Within PBE+D3(BJ), 10H-silicon carbide (space group P3m1) (-2% [0001] uniaxial strain) is found to have a computed band gap of 1.88 eV. Measurements on unstrained SiC (α, P63mc) find a band gap of 3.03 eV.

β-Li2TiO3 (space group C2/c) was studied in PET-MAD-S 1.6 (machine-learned potential), where its V/N equals 8.8 A^3/atom. As measured, it has a volume of 8.86 Å³/atom (diffraction).

Within DFT-LDA, TaReB (space group Fmmm) is found to have a DOS within ~0.2 eV of E_F of 0.607 states/eV per atom.

Within GGA-PBE, MgCu5O6 (space group Cm) is found to have an avg. NN distance at the Cu site (4 neighbors) of 1.970 Å.